Benchmark for CaGaSnH (P3m1)

Volume: calculated: MACE-MPA-0 (machine-learned potential) 20.32 Å³/atom; DFT-PBEsol 19.59 Å³/atom; PBE+D3 20.3 Å³/atom; LAK 21.41 Å³/atom; TPSS 20.25 Å³/atom; DFT-r2SCAN 20.29 Å³/atom; DFT (LDA) 18.78 Å³/atom; PET-OMAD-S (machine-learned potential) 19.47 Å³/atom; DFT-PBE 20.72 Å³/atom; r2SCAN+rVV10 19.97 Å³/atom | expt.: 20.68 Å³/atom (diffraction)
Lattice constant c: calculated: DFT-PBEsol 4.828 Å; DFT-PBE 4.965 Å | expt.: 4.968 Å (diffraction)
Lattice constant a: calculated: DFT-PBEsol 4.33 Å; DFT-PBE 4.39 Å | expt.: 4.385 Å (diffraction)